{"formula": "ordered Ga0.5Al0.5As0.5Sb0.5", "sg": "P3m1", "case": "+3.6% uniaxial strain along [1-100]", "xc": "PBE+D3", "remark": "without LO-TO splitting", "highest zone-center phonon [cm⁻¹]": 351}
{"formula": "ZrNbGe2", "sg": "Immm", "xc": "DFT (PBE)", "density of states within about 0.4 eV of the Fermi level [states/eV per atom]": 0.464}
{"formula": "La2YLuO6", "sg": "Pm", "xc": "DFT (PBE)", "shortest distance from Lu to its first shell of neighbours [Å]": 2.197, "longest distance from Lu to its first shell of neighbours [Å]": 2.685}
{"formula": "NbMo2ReS8", "sg": "P-6m2", "case": "-1.6% biaxial strain in the (0001) plane", "xc": "PBE+D3(BJ)", "remark": "doubtful", "largest spin moment on one atom [μB]": 0.387}
{"formula": "Cs2LiBiBr6", "sg": "Fm-3m", "case": "+0.5% uniaxial strain along [111]", "xc": "PBE+D3", "remark": "doubtful", "hole mass (harmonic mean over directions) [m_e]": 1.180}
{"formula": "InGa3N3Sb", "sg": "P3m1", "case": "-1.6% biaxial strain in the (0001) plane", "xc": "rVV10", "volume [Å³ per atom]": 16.2}
{"formula": "ordered Sn0.5GeSi1.5N4", "sg": "C2", "case": "+2% biaxial strain in the (001) plane, other dimensions held", "xc": "DFT (PBEsol)", "remark": "doubtful", "hole mass (harmonic mean over directions) [m_e]": 1.415}
{"formula": "Li2NCl", "sg": "P-6m2", "xc": "DFT (PBE)", "theoretical band gap [eV]": 0.00}
{"formula": "AlB5N6", "sg": "Amm2", "xc": "DFT-LDA", "electron effective mass [electron masses]": 0.61}
{"formula": "ordered Si0.5Sn0.5", "sg": "P-3m1", "xc": "DFT-LDA", "volume [Å³ per atom]": 26.3}
{"formula": "PbZnS2", "sg": "R3m", "xc": "DFT (PBE)", "formation energy [eV per atom]": -0.54}
{"formula": "PbGeO2Te", "sg": "I4mm", "xc": "rev-vdW-DF2", "density of states within about 0.2 eV of the Fermi level [states/eV per atom]": 0.445}
{"formula": "Ca2HfMnBi4", "sg": "P-4m2", "case": "+0.75% biaxial strain in the (001) plane", "xc": "DFT (PBEsol)", "density of states within about 0.2 eV of the Fermi level [states/eV per atom]": 0.519, "spin polarisation near the Fermi level [%]": -56.17, "largest spin moment on one atom [μB]": 3.416, "energy relative to the unstrained cell [meV/atom]": 0.867, "mean in-plane stress, positive in tension [GPa]": 0.661}
{"formula": "ordered Hf0.5Zr0.5O2", "sg": "I4_1/a", "case": "+0.8% uniaxial strain along [001]", "xc": "DFT (PBE)", "energy relative to the unstrained cell [meV/atom]": 0.482, "uniaxial stress, positive in tension [GPa]": 1.928}
{"formula": "Bi2As4Se6Te3", "case": "two-dimensional crystal", "xc": "PBE0@PBE", "ionization energy [eV]": 6.16}
{"formula": "Ti2W2AlC3", "sg": "P3m1", "case": "-2% uniaxial strain along [0001]", "xc": "PET-OMAD-S (machine-learned potential)", "energy relative to the unstrained cell [meV/atom]": 4.048, "uniaxial stress, positive in tension [GPa]": -5.431}
{"formula": "Ca2TiSnO6", "sg": "Amm2", "xc": "LDA+U", "volume [Å³ per atom]": 12.2}
{"formula": "GeSi3", "sg": "P3m1", "case": "-2.4% biaxial strain in the (0001) plane", "xc": "GLLB-SC", "hole mass (harmonic mean over directions) [m_e]": 0.239}
{"formula": "lanthanum ferrite", "sg": "P-3m1", "xc": "DFT (PBEsol)", "volume [Å³ per atom]": 12.8, "observed": "LaFeO3 (Pnma): volume = 12.10 Å³/atom (50 K, diffraction)"}
{"formula": "CoPtPd2Ni4", "sg": "P4mm", "xc": "EAM (force field)", "elastic constant C44 [GPa]": 91.66, "Poisson's ratio (Hill average)": 0.355, "longitudinal speed of sound in a polycrystal [km/s]": 4.764, "transverse speed of sound in a polycrystal [km/s]": 2.261, "elastic Debye temperature [K]": 327.9}
{"formula": "Mg2AlTaO6", "sg": "Fm-3m", "xc": "r2SCAN+rVV10", "formation energy [eV per atom]": -2.75}
{"formula": "fcc nickel", "xc": "RPBE", "density of states within about 0.2 eV of the Fermi level [states/eV per atom]": 1.547, "mean Fermi velocity [10⁵ m/s]": 3.016, "spin polarisation near the Fermi level [%]": -78.42, "largest spin moment on one atom [μB]": 0.641, "observed": "ordered moment = 0.62 μB (for Ni, neutron scattering)"}
{"formula": "stannous chloride", "case": "two-dimensional crystal, on the lattice of PbCl2", "xc": "DFT (PBEsol)", "electron affinity [eV]": 4.46}
{"formula": "ordered In0.75Ga0.25P0.25As0.75", "sg": "R3m", "case": "+3% uniaxial strain along [11-20]", "xc": "DFT (PBEsol)", "energy relative to the unstrained cell [meV/atom]": 4.867, "uniaxial stress, positive in tension [GPa]": 2.094}
{"formula": "HfZrS4", "sg": "P-3m1", "xc": "HSE06 hybrid DFT", "theoretical band gap [eV]": 1.49}
{"formula": "CoNi3GeSi3", "sg": "Pm", "case": "+3% biaxial strain in the (010) plane", "xc": "GFN1-xTB (tight binding)", "remark": "doubtful: it relaxed to a cell whose proportions differ from the given one's by over 8%", "volume [Å³ per atom]": 13.4}
{"formula": "ReMoO6", "sg": "P6/mmm", "xc": "PET-OMAD-S (machine-learned potential)", "lowest optical phonon at the zone centre (negative if imaginary) [cm⁻¹]": -107.8}
{"formula": "HfRhGe", "sg": "P-62m", "xc": "DFT (PBEsol)", "density of states within about 0.2 eV of the Fermi level [states/eV per atom]": 0.662}
{"formula": "CaF2", "sg": "Fm-3m", "case": "-0.75% uniaxial strain along [110]", "xc": "PET-OMAD-S (machine-learned potential)", "energy relative to the unstrained cell [meV/atom]": 0.220, "uniaxial stress, positive in tension [GPa]": -0.732}
{"formula": "Sn4O7Te", "sg": "Pmm2", "case": "on the lattice of Zr4O7Te", "xc": "DFT (PBEsol)", "density of states within about 0.4 eV of the Fermi level [states/eV per atom]": 0.142}
{"formula": "CsS2O6", "sg": "R-3m", "xc": "r2SCAN+D4", "elastic Debye temperature [K]": 649.5}
{"formula": "ordered GeZr0.5Hf0.5O3", "sg": "P4/mmm", "xc": "DFT (PBE)", "lowest optical phonon at the zone centre (negative if imaginary) [cm⁻¹]": -260.2, "mean electronic relative permittivity": 8.355, "long-wavelength refractive index (mean over directions)": 2.890}